rock-salt TiN in Fm-3m, no. 225 | rVV10 | stiffness matrix element C33 557.9 GPa | stiffness matrix element C44 159.2 GPa | Hill-averaged Poisson ratio 0.226 | polycrystalline longitudinal sound velocity 9.834 km s⁻¹ | speed of sound (shear waves, polycrystal) 5.848 km s⁻¹ | Debye temperature (elastic) 901.9 K; vs experiment: C44 163 GPa (cubic), Poisson's ratio 0.25, longitudinal speed of sound 9.4 km/s (Brillouin scattering), transverse speed of sound 5.72 km/s (Brillouin scattering), Debye temperature 636 K (B1, calorimetric, computed per mole of metal atoms, not per mole of all atoms, low-temperature specific heat)
Lu2Si2O7 in Fd-3m, +0.5% uniaxial strain along [110] | MS2 | theoretical energy band gap 5.38 eV; vs experiment: unstrained Lu2Si2O7 (C2/m): optical gap 7.15 eV (10 K, exciton peak in synchrotron VUV luminescence excitation)
Li1 Pt1 Sb3 in I4mm, no. 107 | r2SCAN+SOC | DOS within ~0.2 eV of EF 0.466 states/eV per atom
LiCa2InO4 in P4/mmm | PBE+rVV10L | DOS within ~0.2 eV of EF 0.118 states/eV per atom
N1 O2 Sr1 Ta1 in C2/m, no. 12 | PET-MAD-S 1.6 (machine-learned potential) | polycrystalline shear modulus in the Voigt-Reuss-Hill approximation 104.8 GPa | E_VRH 259.3 GPa | Hill-averaged Poisson ratio 0.237 | polycrystalline longitudinal sound velocity 6.193 km s⁻¹ | speed of sound (shear waves, polycrystal) 3.637 km s⁻¹ | Debye temperature (elastic) 508.1 K
In3Ga4As3Sb4 in R3m, -1.5% uniaxial strain along [0001] | MACE-MPA-0+D3(BJ) (machine-learned potential) | elastic strain energy 1.716 meV per atom | uniaxial tensile stress (negative in compression) -1.278 GPa
Mg4CePtAg2 in R-3m | PET-OMat-S (machine-learned potential) | B0 92 GPa
Al1 As2 Ga2 P1 in P3m1, no. 156 | WC | cell volume per atom 21.9 A^3/atom
S1 Sn1 in P63/mmc, no. 194 | PBEsol | DOS within ~0.2 eV of EF 0.203 states/eV per atom | Fermi velocity averaged over the Fermi surface 6.519 10⁵ m/s | relative energy E_rel (reference: Cmcm structure) 109.0 meV per atom
K2Zn6O7 in P42/mnm, +1.5% biaxial strain in the (100) plane, other dimensions held | HSE06 | theoretical lowest direct band-gap energy E_dir 2.454 eV
TiCo2Al in P4/mmm, -4.5% uniaxial strain along [001], other dimensions held | PBEsol | mean distance to the closest neighbouring atom 2.456 Å | shortest Ti–X distance (X in the first shell) 2.456 Å | longest center-to-vertex distance in the Ti coordination polyhedron 2.456 Å
corundum-type Ti2O3 in R-3c, no. 167, (10-10) in-plane biaxial strain of +1% | GFN1-xTB (tight binding) | cell volume per atom 9.6 A^3/atom; vs experiment: unstrained Ti2O3 (R-3c): volume 10.53 Å³/atom (diffraction)
CsCl-type MgAu, 5 GPa | PBEsol | cell volume per atom 16.5 A^3/atom; vs experiment: MgAu (Pm-3m) at ambient pressure: volume 17.31 Å³/atom (diffraction)
Hf1 S2 Se2 W1 in Pm, no. 6 | r2SCAN | DOS within ~0.4 eV of EF 0.443 states/eV per atom
Rb2AuInI6 in Fm-3m | HSE06 | theoretical energy band gap 0.00 eV
Hf1 Si2 Zr1 in Pmm2, no. 25 | r2SCAN (remark: doubtful: it includes the strain energy of another functional's geometry) | ΔHf -0.57 eV per atom
ZrP2 in P6/mmm | PBEsol | D_calc 5.325 g cm⁻³ | mean distance to the closest neighbouring atom 2.523 Å | unit cell dimension a 4.060 Å | c-axis length 3.347 Å | average of the 12 shortest interatomic distances from the Zr site 2.880 Å; vs experiment: ZrP2 (Pnma): density 5.098 g/cm³ (X-ray)
cubic perovskite PbGeO3 | PBEsol (remark: doubtful) | wavenumber of the lowest-lying optical phonon at the Brillouin zone centre (negative if imaginary) 48.28 cm⁻¹
TiNb3Co8 in P-4m2, -0.5% biaxial strain in the (001) plane | PBE | lattice strain perpendicular to the (001) planes 0.475 %
Ta7W in Im-3m | EAM (force field) | B0 204 GPa
cubic Cs3Sb in Fm-3m, no. 225, 1 GPa | PBE0 | theoretical energy band gap 2.03 eV; vs experiment: Cs3Sb (DO3, Fm-3m) at ambient pressure: band gap 1.6 eV
Mo1 O6 W1 in P21/m, no. 11, P21/m atomic arrangement with 33% mixed pairs | r2SCAN (remark: doubtful: it includes the strain energy of another functional's geometry) | total energy minus that of the P21/m configuration in which 0% of pairs are unlike -0.251 meV per atom
Cd1 O4 Sc2 in Fd-3m, no. 227 | LDA (remark: doubtful: it includes the strain energy of another functional's geometry) | ΔHf -3.14 eV per atom
Al2 Br1 Cl5 Cs1 Rb1 in Imm2, no. 44 | PBEsol | theoretical lowest direct band-gap energy E_dir 2.067 eV
In3 Na1 P4 Sr1 in P-43m, no. 215 | r2SCAN | electron effective mass m* 0.08 m₀
Zr6FeTe2 in P-62m, -3% biaxial strain in the (0001) plane | PBE | DOS within ~0.2 eV of EF 1.058 states/eV per atom | elastic strain energy 24.86 meV per atom | mean biaxial stress (tension positive) -5.912 GPa
As2 Br1 Cl1 O2, two-dimensional (2D) nanosheet | PBEsol | electron affinity 4.21 eV
K2ZrWO6 in P4/mmm | PBEsol | DOS within ~0.2 eV of EF 0.096 states/eV per atom
Mg1 Te1 in P6422, no. 181 | PBEsol | cell volume per atom 29.4 A^3/atom; vs experiment: Mg1 Te1 (P63mc): volume 32.42 Å³/atom (diffraction)
K3AgO2 in Pn-3m, at 4 GPa | PET-OMat-S (machine-learned potential) | cell volume per atom 19.0 A^3/atom; vs experiment: K3AgO2 (P212121) at ambient pressure: volume 21.24 Å³/atom (diffraction)
h-BN, [1-100] axis strained uniaxially by -0.8% | rev-vdW-DF2 | electron effective mass m* 0.52 m₀
Pt1 S4 Ti1 in P2/m, no. 10 | SevenNet-l3i5+D3(BJ) (machine-learned potential) | ΔHf -0.91 eV per atom